[GLLB-SC] barium lead oxide [P63/mmc]: calculated Eg (direct) = 2.781 eV
[PBEsol0] Cs2SnCl3I3 [R3m]: calculated Eg (direct) = 2.358 eV
[PBEsol+U] zinc monoselenide: calculated Eg (direct) = 1.815 eV; vs measured: band gap 2.7 eV (bulk)
[GW (G0W0@PBEsol)] Ge4SSe3 [Pm]: calculated Eg (direct) = 1.306 eV
[PBEsol] NaCuSe [P4/nmm], -1% uniaxial strain along [110] (remark: doubtful: the gap is so narrow that the bands may be crossed or inverted): calculated Eg (direct) = 0.021 eV
[PBEsol] Ge5Si3 [P3m1]: calculated Eg (direct) = 0.283 eV
[r²SCAN] InBAl2P4 [Pmm2]: calculated Eg (direct) = 0.895 eV
[HSE06@PBE] chalcopyrite AgAlSe2 [I-42d], +3% biaxial strain in the (110) plane, other dimensions held: calculated Eg (direct) = 1.937 eV; vs measured: unstrained AgAlSe2 (I-42d): band gap 2.55 eV
[r²SCAN] CuGaBr4 [C2/m], uniaxial [010] strain of +1%: calculated Eg (direct) = 0.636 eV
[HSE06@PBE] SnPtSe4, sheet: calculated Eg (direct) = 1.863 eV
[rSCAN] barium dichloride [Pnma], biaxially strained by -0.75% in the (100) plane: calculated Eg (direct) = 5.452 eV
[PBE] MgCdS2 [R-3m], at 4 GPa: calculated Eg (direct) = 1.600 eV
[PBEsol] magnesium monosulfide [P63mc]: calculated Eg (direct) = 3.319 eV
[HSE06@PBE] Cd3ZnSe4 [P3m1], strained +4.5% in shear between [11-20] and [1-100]: calculated Eg (direct) = 1.268 eV
[HSE06@PBE] cubic perovskite lead metastannate, P = 9 GPa: calculated Eg (direct) = 4.130 eV; vs measured: PbSnO3 (Fd-3m) at ambient pressure: band gap 2.8 eV (powder, UV-vis diffuse reflectance)
[HSE06@PBE] Cs3BiSbBr9 [P3m1], strained +2.25% in shear between [11-20] and [1-100]: calculated Eg (direct) = 2.768 eV
[LDA] Al2AsSb [P-4m2], -2% uniaxial strain along [100]: calculated Eg (direct) = 0.682 eV
[r²SCAN] α-AlF3 [R-3c], +3% biaxial strain in the (0001) plane, other dimensions held: calculated Eg (direct) = 8.461 eV; vs measured: unstrained AlF3 (R-3c): band gap 11.0 eV (approximate value)
[PBE] Na7LiB4O10 [P1]: calculated Eg (direct) = 3.737 eV
[HSE06@PBE] Ge3Si3N8 [P-6], -3% biaxial strain in the (0001) plane, other dimensions held: calculated Eg (direct) = 5.227 eV
[PBE0@PBE] vacancy-ordered double perovskite Cs2SnCl6 [Fm-3m]: calculated Eg (direct) = 4.793 eV; vs measured: optical gap 4.66 eV (diffuse reflectance)
[PBE] SiSn [R3m]: calculated Eg (direct) = 0.393 eV
[HSE06@PBE] Na2TaNbO6 [R3], biaxially strained by -1% in the (0001) plane: calculated Eg (direct) = 6.300 eV
[PBE] H2CdSiO4 [Pm]: calculated Eg (direct) = 2.667 eV